Calculated properties

[DFT-r2SCAN] GaAl3BP5 (No. 160): formation energy per atom = -0.49 eV atom⁻¹
[HSEsol] Mg2La2Pd (No. 139), (001) plane strained biaxially by +3%: cell volume per atom = 27.2 A^3/atom
[MACE-MPA-0 (machine-learned potential)] TiNb4CN4 (No. 156): single-crystal elastic constant C44 = 68.16 GPa, Poisson's ratio νH in the Hill approximation = 0.340, longitudinal wave speed cL in a polycrystal = 8.112 km/s, transverse elastic wave velocity in the polycrystal = 3.999 km/s, elastic-constant Debye temperature TD = 603.5 K; vs experiment: TiNb4CN4 (alloy, Fm-3m): Poisson's ratio = 0.24 (sound velocity)
[r2SCAN+D3(BJ)-ATM] In2SbAlAs4 (No. 160): average DOS within approximately ±0.2 eV of the Fermi level = 0.125 states/eV per atom
[DFT-HSE06] KBr2 (No. 12): formation energy per atom = -1.31 eV atom⁻¹
[DFT-PBEsol] BaScF5 (No. 123) (remark: doubtful): harmonic average of the effective mass of holes over crystal directions = 1.927 m₀
[DFT-r2SCAN] ordered SnSe0.8Te0.2 (No. 71): calculated band gap Eg = 0.00 eV; vs experiment: SnSe0.8Te0.2 (alloy, Pnma): optical gap = 0.6 eV (298 K, Te content approximately 20%, near solubility limit)
[BEEF-vdW] RbY2InS4 (No. 187) (remark: doubtful): conduction-band effective mass = 1.85 m₀
[DFT (LDA)] InGa2AsSb2 (No. 156): lowest zone-centre optic mode frequency (negative when imaginary) = 34.92 cm-1
[DFT-HSE06] Ru3As7P5 (No. 1), uniaxial ε_[010] = +3%, ε⊥ = 0: calculated band gap Eg = 1.41 eV
[HSE12] Cu2ZrBi2 (P-3m1): calculated band gap Eg = 0.00 eV
[DFT-PBEsol] AlB5P5As (No. 6): average DOS within approximately ±0.4 eV of the Fermi level = 0.094 states/eV per atom
[DFT-PBEsol] ZrNH (No. 216) (remark: without LO-TO splitting): highest Γ-point phonon frequency = 1139 cm-1
[PET-MAD-S 1.6 (machine-learned potential)] ScRhPtSn (No. 119): single-crystal elastic constant C44 = 65.83 GPa, Poisson's ratio νH in the Hill approximation = 0.358, longitudinal wave speed cL in a polycrystal = 4.262 km/s, transverse elastic wave velocity in the polycrystal = 2.007 km/s, elastic-constant Debye temperature TD = 261.8 K
[DFT (LDA)] ordered SrSe0.5S2.5 (No. 1): calculated band gap Eg = 0.72 eV
[GFN1-xTB (tight binding)] SiC (No. 65), [010]–[100] shear strain: +2.25%: strain energy = 0.321 meV/atom, σ_shear = 0.304 GPa